First-principles data

GGA-PBE gives NiIr11 (space group P-6m2, #187) an average volume per atom of 14.3 A^3/atom.
PET-OMat-S (machine-learned potential) gives Ge4Si5C5 (space group Cm, #8) an average volume per atom of 13.8 A^3/atom.
MACE-MPA-0 (machine-learned potential) predicts that HfTiGe2 (space group Amm2) (remark: doubtful) has an average volume per atom of 17.4 A^3/atom.
PET-OMAD-S (machine-learned potential) predicts that Sn2TeS (space group P4/mmm, #123) has an average volume per atom of 27.7 A^3/atom.
GGA-PBEsol gives InCu2Ag (space group F-43m, #216) (at 2 GPa) an average volume per atom of 14.8 A^3/atom.
LDA gives Pb3Se2Te (space group C2/m) an average volume per atom of 29.1 A^3/atom.
When unstrained Pd2CsF5 (Imma) is measured, the volume is 17.03 Å³/atom (diffraction). GGA-PBE predicts that Pd2CsF5 (space group Imma, #74) (+2.25% biaxial strain in the (001) plane) has an average volume per atom of 18.8 A^3/atom.
Measurements on AlTaO4 (C2/m) find a volume of 11.73 Å³/atom (diffraction). GGA-PBE gives aluminum orthotantalate (space group I4_1/a, #88) an average volume per atom of 9.8 A^3/atom.
GGA-PBEsol gives ZrTiCu2 (space group P4mm) (+0.5% biaxial strain in the (001) plane) an average volume per atom of 15.4 A^3/atom.
PET-MAD-S 1.6+D3(BJ) (machine-learned potential) gives GeSSe (space group P3m1) an average volume per atom of 21.1 A^3/atom.
optB88-vdW gives TiZrS2Se2 (space group P3m1, #156) (-1.5% biaxial strain in the (0001) plane) an average volume per atom of 22.3 A^3/atom.
r²SCAN gives MgOsYLu (space group F-43m, #216) an average volume per atom of 21.2 A^3/atom.
When unstrained CrB (Cmcm) is measured, the volume is 8.50 Å³/atom (diffraction). SevenNet-l3i5 (machine-learned potential) gives orthorhombic chromium monoboride (+0.8% biaxial strain in the (001) plane) an average volume per atom of 8.5 A^3/atom.
SevenNet-l3i5 (machine-learned potential) predicts that Ta2Mn2O7 (space group Fd-3m, #227) (+1.6% biaxial strain in the (001) plane) (remark: not the ground state) has an average volume per atom of 12.9 A^3/atom.
SevenNet-l3i5 (machine-learned potential) gives In2GeSiO7 (space group Cm, #8) (+2% uniaxial strain along [010]) an average volume per atom of 13.0 A^3/atom.
PET-OMat-S (machine-learned potential) predicts that Ag5PS4I2 (space group Amm2) has an average volume per atom of 24.9 A^3/atom.